{"compound": "Al₂As₃In", "space_group": "Imm2, #44", "method": "GW (G₀W₀@r²SCAN)", "computed band gap [eV]": 2.14}
{"compound": "K₂PdSSe", "space_group": "C2/m, #12", "method": "HSE06", "computed band gap [eV]": 1.94}
{"compound": "Li2MgGeO4", "space_group": "C2/m", "method": "GGA-PBEsol", "computed band gap [eV]": 3.48, "lab value": "Li2MgGeO4 (orthorhombic Pmn2_1, Pmn21): band gap = 5.47 eV (powder, 300 K, diffuse reflectance spectroscopy)"}
{"compound": "CN₂Rb₂", "space_group": "C2/m, #12", "method": "r²SCAN+rVV10", "computed band gap [eV]": 3.49}
{"compound": "AgCuI₂", "space_group": "I4̄2d, #122", "method": "HSE06", "computed band gap [eV]": 2.42}
{"compound": "Li3RhAl2", "space_group": "P3m1", "method": "r²SCAN", "computed band gap [eV]": 0.00}
{"compound": "body-centered cubic Ag₃O₄P", "method": "HSE06", "computed band gap [eV]": 1.78}
{"compound": "LiNiSb", "space_group": "P63/mmc", "method": "GGA-PBEsol", "computed band gap [eV]": 0.00}
{"compound": "AgC₂Li", "space_group": "P6̄m2, #187", "method": "r²SCAN+D4", "computed band gap [eV]": 1.43}
{"compound": "CaSe₃Zn₂", "space_group": "Cmc2₁, #36", "method": "GGA-PBE", "computed band gap [eV]": 1.80}
{"compound": "Cs2ThO3", "space_group": "P63/mcm", "method": "r²SCAN", "computed band gap [eV]": 2.76}
{"compound": "ilmenite-type NiMnO3", "space_group": "R-3", "method": "HSE06", "computed band gap [eV]": 3.28, "lab value": "NiMnO3 (rhombohedral, R-3): band gap = 2.2 eV (nanostructure, UV-visible absorption)"}
{"compound": "BrI₄KSn₂", "space_group": "I4/mcm, #140", "method": "HSE06", "computed band gap [eV]": 2.41}
{"compound": "KIn(OH)4", "space_group": "I-4", "method": "r²SCAN", "computed band gap [eV]": 3.85}
{"compound": "Bi₅Cl₃O₄S₂", "space_group": "I4mm, #107", "method": "r²SCAN+rVV10", "computed band gap [eV]": 1.12}
{"compound": "ordered Mg₀.₅Hg₀.₅O", "space_group": "R3̄m, #166", "method": "HSE06", "computed band gap [eV]": 3.16}
{"compound": "Tl4ZnB4O9", "space_group": "C2", "method": "HSE06", "computed band gap [eV]": 2.17}
{"compound": "Au₃Ba₂Ge₅", "space_group": "P4mm, #99", "method": "r²SCAN", "computed band gap [eV]": 0.00}
{"compound": "RhSbSe", "space_group": "P213", "method": "r²SCAN+rVV10", "computed band gap [eV]": 0.89}
{"compound": "TlSbO2", "space_group": "P4mm", "method": "HSE06", "computed band gap [eV]": 2.38}
{"compound": "B₃C₂Y₂", "space_group": "Cmmm, #65", "method": "r²SCAN+rVV10", "computed band gap [eV]": 0.00}
{"compound": "CaNaSb", "space_group": "P6₃/mmc, #194", "method": "GW (G₀W₀@r²SCAN)", "computed band gap [eV]": 0.99}
{"compound": "Ge₂HK", "space_group": "P3m1, #156", "method": "HSE06", "computed band gap [eV]": 1.25}
{"compound": "CsBaIF2", "space_group": "I4mm", "method": "r²SCAN", "computed band gap [eV]": 4.93}
{"compound": "PoTe", "space_group": "Fm3̄m, #225", "method": "r²SCAN", "computed band gap [eV]": 0.00}
{"compound": "HgPb₃Pt₂", "space_group": "P6̄m2, #187", "method": "GGA-PBE", "computed band gap [eV]": 0.00}
{"compound": "Li3(N3)Br2", "space_group": "C2", "method": "r²SCAN", "computed band gap [eV]": 5.38}
{"compound": "InP₃", "space_group": "R3̄m, #166", "method": "HSE06", "computed band gap [eV]": 0.00}
{"compound": "K₂LuO₈RbV₂", "space_group": "P3̄m1, #164", "method": "HSE06", "computed band gap [eV]": 4.99}
{"compound": "F₆HfHg₃Se₂", "space_group": "P3̄m1, #164", "method": "GW (G₀W₀@r²SCAN)", "computed band gap [eV]": 4.17}
{"compound": "GeK₂P₂", "space_group": "Ibam, #72", "method": "r²SCAN+rVV10", "computed band gap [eV]": 1.34}
{"compound": "HNZn", "space_group": "P4/nmm, #129", "method": "rev-vdW-DF2", "computed band gap [eV]": 1.08}